Computed values

monoclinic BAlAsSb (Cm, #8) | rVV10 | calculated bandgap energy: 0.00 eV
Nb3VSe8 (P3m1), neutral V-on-Nb antisite (site 3 of 3), 36-atom cell | PBE+D3(BJ) | mean density of states in a window of roughly ±0.4 eV centred on EF: 0.617 states/eV per atom | spin polarisation of the electronic states near the Fermi level: -11.36 % | total spin moment ms of the cell: 5.136 Bohr magnetons | highest spin moment of any atom: 0.998 Bohr magnetons
orthorhombic nickel monosilicide (110) surface (Pmmn, #59), 8.9 Å thick film | rSCAN | vacuum work function: 4.91 eV [lab value: NiSi (Pnma): work function 4.82 eV]
Be2Zn4TeS2Se3 (Cm) | DFT (PBE) (remark: doubtful: it includes the strain energy of another functional's geometry) | Be2Zn4S3Se3–Be2Zn4Te3Se3 mixing energy (P1 endmembers as reference): 28.87 meV per atom
tetragonal WO3 (P4/ncc), (100) surface, 10.7 Å film | DFT (PBE) | surface energy: 0.77 J m-2
Sb4Se3S3 (C2/m) | PET-MAD-S 1.6+D3(BJ) (machine-learned potential) | average volume per atom: 25.7 Å3/atom
tetragonal cesium lead bromide (100) surface (I4/mcm, #140), 4.0 Å thick film | DFT-LDA | mean nearest-neighbour (NN) spacing: 2.984 angstrom | geometric slab thickness excluding atomic radii: 2.519 angstrom | minimum interatomic distance: 2.825 angstrom
tetragonal lithium metaborate (110) surface, 7.4 Å thick film | PBEsol+D3 | conduction band minimum below the vacuum level: 0.61 eV
K2HgO2 (I4/mmm) | BLYP | average volume per atom: 22.7 Å3/atom [lab value: volume 21.42 Å³/atom (diffraction)]
monoclinic ordered Si0.5Ge2.5N4 (Pm, #6), O replacing N (O_N) (site 4 of 8), sublattice concentration 1/16 | PBEsol+D3 (remark: doubtful: it includes the strain energy of another functional's geometry) | substitutional energy: -0.08 eV
monoclinic ordered NbAs0.5P0.5 (010) surface (Pc, #7), 14.5 Å thick film | SevenNet-0 (machine-learned potential) | surface energy: 1.37 J m-2
defect chalcopyrite zinc gallium selenide | DFT (PBE) | ΔHf: -0.64 eV atom⁻¹
Pb4S2SeTe (C2/m), (100) surface, 7.0 Å film | PET-OMat-S (machine-learned potential) | surface energy: 0.54 J m-2
monoclinic ordered Ge0.5Si2.5N4 (Pm, #6) | PET-OMAD-S (machine-learned potential) | average volume per atom: 10.8 Å3/atom
BeZn2S2Se (Imm2), (010) surface, 16.7 Å film | revPBE+D3(BJ) | conduction band minimum below the vacuum level: 2.96 eV
WC-type tungsten mononitride (11-20) surface, 7.1 Å thick film | r2SCAN meta-GGA | mean nearest-neighbour (NN) spacing: 2.135 angstrom | geometric slab thickness excluding atomic radii: 5.586 angstrom | minimum interatomic distance: 2.100 angstrom
rhombohedral ordered Sn0.5Ge0.25Si0.25 (R3m, #160), neutral Si on the Ge site (Si_Ge), periodic cell with 28 atoms | DFT (PBE) | average outward displacement of the defect's nearest neighbors: -0.060 angstrom | maximum change in position of a host atom: 0.064 angstrom
trigonal Al3NPAs (11-20) surface (P3m1, #156), 5.5 Å thick film | WC | conduction band minimum below the vacuum level: 4.58 eV
α-quartz germanium dioxide (0001) surface (P3_121, #152), 7.6 Å thick film | revTPSS | E_vac − E_VBM: 8.27 eV
tetragonal ordered RbCl0.5I0.5 (110) surface (P4/mmm, #123), 11.7 Å thick film | r2SCAN meta-GGA | surface energy: 0.15 J m-2
tetragonal trinickel silicide (P4/mmm, #123), Sb replacing Si (Sb_Si), 12.5% Sb doping, +2% biaxial strain in the (001) plane | DFT (PBEsol) | unit-cell parameter a: 3.530 angstrom | cell length c: 3.449 angstrom | mean distance between the dopant and its 12 nearest neighbours: 2.551 angstrom | relative change in volume per atom: 1.800 %
monoclinic ScInSi2O7 (C2, #5), Pb replacing In (Pb_In), sublattice concentration 1/4 | DFT (PBE) | calculated maximum bandgap in the neighbourhood of the Fermi energy: 2.439 eV | calculated electronic gap between occupied and empty levels: 0.178 eV
luzonite-type In0.25Ga0.75P | GFN1-xTB (tight binding) | VRH shear modulus G: 35.15 GPa | Hill-averaged Young's modulus: 90.74 GPa | InP–GaP mixing energy (F-43m endmembers as reference): -97.54 meV per atom | Poisson's ratio νH in the Hill approximation: 0.291 | estimated Vickers hardness (empirical correlation): 5.308 GPa | longitudinal sound speed in the polycrystalline material: 5.446 km/s
rhombohedral In2AlGaO6 (indium aluminum gallium oxide) (R3, #146), neutral In on the Al site (In_Al), relative to the pure elements, supercell of 40 atoms | DFT (PBE) (remark: doubtful) | formation energy: 3.80 eV